First-principles data

Formula, Symmetry, System, lab value, Method, Remark, Result
Nb3ZnIn2, P4/mmm, -, -, r2SCAN, -, electronic density of states near the Fermi level (within about 0.4 eV) 0.434 states/eV per atom
Na4NpO5, I4/m, "Cl substituting for O (6-fold site), 1 in 15", -, PBEsol, -, total spin magnetic moment of the cell 4 Bohr magnetons; maximum local spin moment 1.278 Bohr magnetons
MgMnBi2S4Cl2, C2/m, "(010) surface, 5.7 Å film", -, HSE06, not the ground state, net magnetization 0.5 μB per atom
gallium tantalum oxide GaTaO4, Pnc2, "(010) surface, 11.6 Å film", -, SevenNet-0 (machine-learned potential), -, γ_surf 1.5 J/m^2
chromium tungsten nitride CrWN2, R3m, "(11-20) surface, 8.5 Å film", -, r2SCAN, not the ground state, mean NN distance 2.040 Å; film thickness t from the outermost nuclear positions 7.691 Å; smallest interatomic separation 1.938 Å
α-Li2IrO3, C2/m, -, band gap 0.34 eV (optical conductivity onset), OFR2, -, theoretical smallest direct gap 0.318 eV
hafnium germanide HfGe2, P6_222, "(0001) surface, 21.0 Å film", -, r2SCAN, -, workfunction 3.8 eV
strontium gold zinc germanide Sr2Au4ZnGe3, P-4m2, "neutral C_i center, 30-atom cell, from the pure elements", -, GAM, doubtful: it includes the strain energy of another functional's geometry, formation energy 3.7 eV
tetragonal YNbO4, I41/a, "(101) surface, 9.3 Å film", -, r2SCAN, -, ionisation energy 5.7 eV
TiPtAu intermetallic, P4/nmm, -, -, HSE06, -, electronic density of states near the Fermi level (within about 0.2 eV) 0.274 states/eV per atom
Ga2MnWO8, Cmmm, -, -, HSEsol, -, electron effective mass m* 0.46 m_e
WFePd6, P4/mmm, "Mn substituting for Fe, 1 in 4", -, MACE-MPA-0 (machine-learned potential), -, substitution energy -0.9 eV
Pt3SnSeS7, Cm, -, -, rVV10, -, formation energy from the elements -0.5 eV atom⁻¹
RhPd4 intermetallic, C2/m, -, -, HSE06, "doubtful: a missing or small moment may come from starting with too little spin, or none", electronic density of states near the Fermi level (within about 0.4 eV) 1.154 states/eV per atom
Cd2Zn2SeTe3, C2, "Sb substituting for Te (site 1 of 2), 1 in 12", -, PET-OMat-S (machine-learned potential), -, substitution energy 1.3 eV
Sc6Al2CO, Fm-3m, "neutral V_Sc center, 30-atom cell", -, HSE06, -, electronic density of states near the Fermi level (within about 0.4 eV) 0.353 states/eV per atom
Cu3AsS4, P-43m, "vanadium-for-As substitution, 1 in 4", -, r2SCAN, -, substitution energy -2.8 eV
CdCo2F6, P-31m, "Ga substituting for Co, 1 in 6", -, r²SCAN+rVV10, -, substitution energy -0.3 eV
In9Sn2Bi, P4/mmm, "neutral In-on-Sn antisite, 24-atom cell", -, PBEsol, -, electronic density of states near the Fermi level (within about 0.4 eV) 0.496 states/eV per atom
beta-BaZrF6, -, "(110) surface, 12.6 Å film", -, r2SCAN, -, ionisation energy 8.8 eV
W3Al intermetallic, Pm-3n, "Cd_Al center, 1 in 8", -, PBEsol, -, substitution energy 2.2 eV
SrAu2Ga, P63/mmc, "(11-20) surface, 11.3 Å film", -, r2SCAN, -, workfunction 3.6 eV
In6Al3GaP2As8, C2, -, -, PBEsol, -, formation energy from the elements -0.3 eV atom⁻¹
MnRhAsO, P4/nmm, "neutral Rh vacancy, 32-atom cell", -, PBEsol+DMFT, -, highest long-lived on-site d-electron moment in the paramagnetic (PM) phase 4.688 Bohr magnetons; maximum instantaneous local moment of a d shell 4.719 Bohr magnetons
NaCl-type InTe, -, "As_In center, 6.25% As", -, PBEsol, -, electronic density of states near the Fermi level (within about 0.4 eV) 0.432 states/eV per atom
Co2In3 intermetallic, P-3m1, "(10-10) surface, 11.3 Å film", -, PBEsol+DMFT, -, highest long-lived on-site d-electron moment in the paramagnetic (PM) phase 0.916 Bohr magnetons; maximum instantaneous local moment of a d shell 1.565 Bohr magnetons; mass enhancement factor 2.018
AuCuZn2 intermetallic, Pmmn, "(100) surface, 11.0 Å film", -, PBEsol, -, theoretical E_gap 0.0 eV
Mn2FePd3Ni3 intermetallic, R32, -, -, r²SCAN+rVV10, not the ground state; doubtful: it includes the strain energy of another functional's geometry, ΔE_mix vs. P-6m2 FePdNi and P-6m2 MnPdNi 3.057 meV per atom
FeCoPd2AsP, I2_12_12_1, -, -, PBEsol, -, volume per atom 13 Å³/atom
lanthanum antimonide La5Sb3, P6_3/mcm, -, "a = 9.42, c = 6.62 Å (D8_8)", PBEsol, -, cell length a 9.450 Å; c-axis lattice parameter 6.530 Å
Si7C3Ge4, Cm, -, -, PBEsol, -, electronic density of states near the Fermi level (within about 0.4 eV) 0.115 states/eV per atom
TiTa2Mo, Immm, "(010) surface, 4.6 Å film", -, MS-B86bl, -, workfunction 4.4 eV